First-principles data

At the DFT (r2SCAN) level, a neutral indium antisite on the gallium site (site 1 of 3) in triclinic ordered In0.5Ga0.5As in P1, #1 (24-atom simulation cell, with respect to the elemental phases) (remark: doubtful) shows a defect formation enthalpy ΔH_f of 0.15 eV.
According to DFT (r2SCAN), fluorite-type AuAl2 has an average volume per atom of 18.1 Å³/atom. When it is measured, the volume is 18.00 Å³/atom (diffraction).
At the optB88-vdW level, hexagonal ordered In0.5Ga0.5Se in P6_3mc, #186 shows an orientationally averaged effective hole mass (harmonic average) of 0.117 m₀.
According to DFT (PBEsol), the (1 0 0) surface plane of tetragonal strontium copper antimonide SrCu2Sb2 in P4/nmm, #129 (t_film = 6.8 Å) has a work function φ of 4.11 eV.